DFT results

When In2O in Pn-3m is calculated with revTPSS, the calculated band-gap energy is 0.00 eV.
When a nanosheet of VSnSe4 (uniaxially strained in-plane by -2%, normal to a shortest lattice vector) is calculated with WC, the work function φ is 5.59 eV.
When TaN in P63/mmc is calculated with GGA-PBEsol, the density of states N(E) averaged over approximately E_F ± 0.2 eV is 0.170 states/eV per atom and the average band velocity magnitude at E_F is 4.371 10⁵ m/s.
We ran PW91 on LaAgO2 in P-6m2, no. 187 (-3% equibiaxial strain in (0001)) and found that its calculated band-gap energy is 0.00 eV.
We ran PBE+D3(BJ) on BiNbAs2Cl2 in P-6m2, no. 187 and found that its density is 6.709 g/cm^3, its avg. NN distance r_NN is 2.848 Å, its lattice constant a is 3.160 Å, its c-axis length is 14.96 Å and its average Nb-site bond length (6 nearest neighbors) is 2.537 Å.
When PbSn4Se5 in I4/mmm, no. 139 (-1.2% axial strain in the [100] direction) is calculated with GGA-PBE, the ΔE vs. the undeformed cell is 0.735 meV/atom and the applied uniaxial stress (σ > 0 for tension) is -0.665 GPa.
When SnZnO2 in P4mm, no. 99 (at 4.5 gigapascals) is calculated with rVV10, the hole eff. mass (directional harmonic avg.) is 0.610 mₑ.
We ran GGA-PBEsol on Na6SbBi in P-6m2, no. 187 (-1% axial strain in the [0001] direction) and found that its lowest optical phonon frequency at Γ (imaginary shown as negative) is 39.22 1/cm.
When WGeSi2O8 in C2/m, no. 12 (+1% axial strain in the [010] direction) is calculated with GGA-PBE, the ΔE vs. the undeformed cell is 1.093 meV/atom and the applied uniaxial stress (σ > 0 for tension) is 3.724 GPa.
We ran LDA on Na2HgO2 in I4/mmm, no. 139 (+1.6% equibiaxial strain in (001)) (remark: doubtful) and found that its hole eff. mass (directional harmonic avg.) is 1.722 mₑ.
When PtFe in Pm-3m, no. 221 (in the CoFe lattice) is calculated with PET-OMat-S (machine-learned potential) (remark: without LO-TO splitting), the highest-frequency Γ mode without LO–TO splitting is 305 1/cm.
We ran r²SCAN on a nanosheet of Mo2SSe3 (in-plane ε_xx = ε_yy = -0.8%) and found that its effective mass of electrons is 0.53 mₑ.
When Mo6SbTe8 in R-3 is calculated with PET-OMAD-S (machine-learned potential), the lowest optical phonon frequency at Γ (imaginary shown as negative) is 33.41 1/cm.
When Pd2Au2In3Sn in Amm2, no. 38 is calculated with MACE-MPA-0 (machine-learned potential), the average volume per atom is 20.5 A^3/atom.
When InAl3SbAs3 in R3m, no. 160 is calculated with MACE-MPA-0 (machine-learned potential), the bulk modulus B is 61 GPa.
When Mn2TlSb2 in Iba2, no. 45 is calculated with GGA-PBE, the heat of formation is 0.20 eV atom⁻¹.
We ran WC on zinc-blende BeO (under biaxial strain of +1.6% in the (111) plane, other dimensions fixed) and found that its ΔE vs. the undeformed cell is 5.906 meV/atom and its mean in-plane normal stress in the tension-positive convention is 8.505 GPa.
We ran SevenNet-l3i5 (machine-learned potential) on TaNS in C2/m (remark: doubtful: it relaxed to a cell whose proportions differ from the given one's by over 8%) and found that its lowest optical phonon frequency at Γ (imaginary shown as negative) is 30.81 1/cm.
We ran GGA-PBEsol on FeCoNi in Imm2, no. 44 (+2% axial strain in the [100] direction) and found that its longest Co bond length in the first coordination shell is 2.496 Å and its mean transverse strain ε_trans is -0.646 %.
We ran GGA-PBEsol on MgZnSn2O6 in R3, no. 146 (-1.5% equibiaxial strain in (0001)) and found that its lattice strain Δd/d_0 of the (0001) planes is 1.260 %.
We ran r²SCAN on VTe4 in C2/c, no. 15 (remark: doubtful: it includes the strain energy of another functional's geometry) and found that its heat of formation is -0.16 eV atom⁻¹.
We ran GGA-PBE on CuPt-ordered InGaAs2 in R3m, no. 160 and found that its lowest optical phonon frequency at Γ (imaginary shown as negative) is 51.15 1/cm.
When L12-ordered Fe3Pt is calculated with GGA-PBE, the net magnetization is 2.17 Bohr magnetons per atom. Measurements on Fe3Pt (Pm-3m) find a saturation moment per atom of 2.15 μB.
When NiAs-type AlP is calculated with GGA-PBEsol (remark: without LO-TO splitting), the highest-frequency Γ mode without LO–TO splitting is 431 1/cm.
We ran GGA-PBEsol on CO2 in P6_222, no. 180 and found that its lowest optical phonon frequency at Γ (imaginary shown as negative) is -245.3 1/cm.
We ran PW91 on LuSbO4 in P2_12_12, no. 18 (remark: doubtful: it relaxed to a cell whose proportions differ from the given one's by over 8%) and found that its effective mass of electrons is 0.34 mₑ.
We ran GGA-PBEsol on TaNb3Se8 in Cmmm, no. 65 and found that its lowest optical phonon frequency at Γ (imaginary shown as negative) is 12.75 1/cm.
When SiO2 in P6_322, no. 182 (+1.5% equibiaxial strain in (11-20)) is calculated with GGA-PBE, the lattice constant a is 5.156 Å, the c-axis length is 8.758 Å, the density is 1.996 g/cm^3, the avg. NN distance r_NN is 1.626 Å, the minimum distance from Si to its nearest neighbors is 1.625 Å and the longest Si bond length in the first coordination shell is 1.629 Å. Experimentally, unstrained SiO2 (amorphous, fused quartz glass) has a density of 2.2 g/cm³ (293 K). Experimentally, unstrained SiO2 (β-tridymite (intermediate), P6322) has a = 5.01 Å.
When PbCd2Se3 in Imm2, no. 44 is calculated with SevenNet-l3i5 (machine-learned potential), the bulk modulus B is 39 GPa.
When WZrO4 in P4/mmm, no. 123 is calculated with GGA-PBEsol, the density is 9.127 g/cm^3, the avg. NN distance r_NN is 2.134 Å, the lattice constant a is 3.552 Å, the c-axis length is 4.891 Å and the average Zr-site bond length (4 nearest neighbors) is 2.191 Å.
When RbNaH4N2 in Pm, no. 6 (at 3 gigapascals) is calculated with LDA, the average volume per atom is 10.8 A^3/atom.
We ran GGA-PBE on vacancy-ordered double perovskite Cs2SnCl6 in Fm-3m (-1% biaxial strain in the (001) plane) and found that its lowest optical phonon frequency at Γ (imaginary shown as negative) is 39.13 1/cm, its ε_∞ (isotropic average) is 2.726 and its mean long-wavelength refractive index is 1.651. Experimentally, unstrained Cs2SnCl6 (Fm-3m) has a refractive index of 1.672 (powder, at 589 nm, grain immersion in white light).